| Compound | Symmetry | System | Method | Remark | Result | expt. |
|---|---|---|---|---|---|---|
| Zr2AgGa | P4/mmm, tetragonal | - | PBEsol | - | resistivity times mean free path, ρλ (in the basal plane) 7.514 10⁻¹⁶ Ω m²; Poisson's ratio (Hill average) 0.331; longitudinal speed of sound in a polycrystal 4.701 km/s; transverse speed of sound in a polycrystal 2.362 km/s; elastic Debye temperature 298.1 K | - |
| KNa2BN2 | I4/mmm, tetragonal | - | r²SCAN | - | energy of formation -0.7 eV per atom | - |
| ScYAlN3 | P-3m1, trigonal | - | PBEsol | - | energy of formation -1.6 eV per atom | - |
| BaSrLi | I4mm | - | PET-MAD-S 1.6 (machine-learned potential) | - | lowest optical phonon at the zone centre (negative if imaginary) 58.01 cm⁻¹ | - |
| MoMnFeAl | P4mm, tetragonal | - | MS1 | - | calculated band gap 0.0 eV | - |
| KCsAl2Si2 | P4mm, tetragonal | - | SevenNet-0 (machine-learned potential) | doubtful: it relaxed to a cell whose proportions differ from the given one's by over 8% | volume 32 Å³ per atom | - |
| GaB3Sb4 | Pmm2, orthorhombic | - | TASK | - | calculated band gap 0.4 eV | - |
| Sr2AgCd | Amm2 | on the lattice of Sr2AgZn | PBEsol | - | lowest optical phonon at the zone centre (negative if imaginary) 69.00 cm⁻¹ | - |
| TiCuZnGa | Pmmm, orthorhombic | on the lattice of TiAuZnGa | PBEsol | - | density of states within about 0.2 eV of the Fermi level 0.758 states/eV per atom; mean Fermi velocity 3.548 10⁵ m/s; Drude plasma energy (mean over directions) 4.543 eV; resistivity times mean free path, ρλ (mean over directions) 9.944 10⁻¹⁶ Ω m² | - |
| VWGe2Si2 | P4mm, tetragonal | - | revTPSS | - | density of states within about 0.2 eV of the Fermi level 0.329 states/eV per atom | - |
| V5Pd | Cmmm, orthorhombic | at 4.5 GPa | MEAM (force field) | doubtful: it relaxed to a cell whose proportions differ from the given one's by over 8% | lowest optical phonon at the zone centre (negative if imaginary) 141.5 cm⁻¹ | - |
| IrPdNi2Ge2 | P4mm, tetragonal | - | r2SCAN+rVV10 | - | calculated band gap 0.0 eV | - |
| VTa2 | P-3m1, trigonal | - | PBEsol | - | density of states within about 0.2 eV of the Fermi level 1.492 states/eV per atom; mean Fermi velocity 3.239 10⁵ m/s; Drude plasma energy (mean over directions) 6.539 eV; Drude plasma energy (in the basal plane) 6.304 eV; Drude plasma energy (along c) 6.987 eV; resistivity times mean free path, ρλ (mean over directions) 5.244 10⁻¹⁶ Ω m² | - |
| AlBN2 | Pm, monoclinic | at 10 GPa | rev-vdW-DF2 | - | volume 8 Å³ per atom | - |
| Nb2AlMo | P4/mmm, tetragonal | - | PBEsol | - | elastic constant C13 151.4 GPa; elastic constant C33 230.9 GPa; elastic constant C44 82.94 GPa; Drude plasma energy (mean over directions) 4.332 eV; Drude plasma energy (in the basal plane) 4.616 eV; Drude plasma energy (along c) 3.697 eV | - |
| BaFe2O6 | P-31m, trigonal | - | PBEsol | not the ground state | energy of formation -1.6 eV per atom | - |
| Ca2Y2AgAuTe6 | Amm2, orthorhombic | +1% biaxial strain in the (001) plane | HSEsol | - | calculated smallest direct gap 1.521 eV | - |
| InSb3N2As2 | P3m1, trigonal | - | PBEsol | doubtful: it relaxed to a cell whose proportions differ from the given one's by over 8% | energy of formation 0.4 eV per atom | - |
| HgWO4 | I41/a | - | PBEsol | - | volume 13 Å³ per atom | HgWO4 (C2/c): volume = 13.47 Å³/atom (295 K, diffraction) |
| KMgCuS2 | P2/c, monoclinic | - | r2SCAN+D3(BJ)-ATM | doubtful: it includes the strain energy of another functional's geometry | energy of formation -1.2 eV per atom | - |
| SrSi4O9 | P-6c2, hexagonal | - | SevenNet-0 (machine-learned potential) | - | shear modulus (Hill average) 64.77 GPa; Young's modulus (Hill average) 165.9 GPa; elastic constant C11 197.5 GPa; elastic constant C12 66.95 GPa; elastic constant C13 87.54 GPa; elastic constant C33 276.1 GPa | - |
| MgHf2Zr | P4mm, tetragonal | - | PBEsol | without LO-TO splitting | top optical phonon 225 cm⁻¹ | - |
| Pb4SSe2Te | P2/m, monoclinic | - | r²SCAN | doubtful | mean electron mass 0.16 electron masses | - |
| Sr2NbO4 | I4/mmm, tetragonal | - | HISS | - | volume 14 Å³ per atom | - |